DFT results

CuLiSr2P2 (space group Pmm2), 2/2 superlattice
functional: PET-OMat-S (machine-learned potential)
cell volume per atom: 22 Å3/atom

TlLiBr4 (space group C2/m)
functional: PET-OMat-S+D3(BJ) (machine-learned potential)
cell volume per atom: 28 Å3/atom

AgAl (space group P-6m2), 3/3 superlattice
functional: DFT (PBEsol)
cell volume per atom: 16 Å3/atom
lab value: AgAl (R-3m): volume = 17.18 Å³/atom (diffraction)

Ba2KCsSb2 (space group P-3m1), 1/1 superlattice
functional: vdW-DF-C09
cell volume per atom: 39 Å3/atom

MgCu2-type Al2Sc
functional: DFT (PBEsol)
cell volume per atom: 18 Å3/atom

NbVRu4Zn2 (space group P4/mmm), 2 + 2 superlattice
functional: PET-MAD-S 1.6 (machine-learned potential)
cell volume per atom: 14 Å3/atom

YGe2 (space group I41/amd)
functional: r2SCAN+SOC
cell volume per atom: 22 Å3/atom

BiRh2SbS2 (space group P2_1), 2/2 superlattice
functional: MACE-MPA-0 (machine-learned potential)
cell volume per atom: 19 Å3/atom